DFT results

crystal, symmetry, case, observed, functional, result
silicon-XII, -, -0.5% strain applied along the [0001] axis, "unstrained Si (Fd-3m): volume = 20.02 Å³/atom (298 K, diffraction)", Stillinger-Weber (force field), volume per atom 18 Å³ per atom
TiWAl6, C2/m, -, -, optB88-vdW, volume per atom 15 Å³ per atom
Zr2Hf3S3Se7, No. 156, -, -, r2SCAN+D3(BJ), volume per atom 24 Å³ per atom
AlGaN2, No. 156, +1.2% biaxial strain parallel to (0001), -, GGA-PBE, lattice parameter along the a axis 3.210 Å; unit cell dimension c 15.33 Å; calculated density 4.541 g/cm^3; mean nearest-neighbour distance 1.932 Å; min. Ga–1NN distance 1.961 Å; first-shell Ga bond distance (max.) 1.990 Å
HfTi3CN3, No. 160, -, -, PET-MAD-S 1.6 (machine-learned potential), enthalpy of formation -1.8 eV atom⁻¹
Zn3SeTe2, No. 156, "under biaxial strain of +2% in the (0001) plane, other dimensions fixed", -, GGA-PBEsol, conduction-band effective mass 0.08 m_0
Al2WMo, C2/m, +2% biaxial strain in the (001) plane, -, PET-MAD-S 1.6 (machine-learned potential), volume per atom 16 Å³ per atom
Ga6P2AsSb3, No. 25, -, -, PBE+D4, enthalpy of formation -0.2 eV atom⁻¹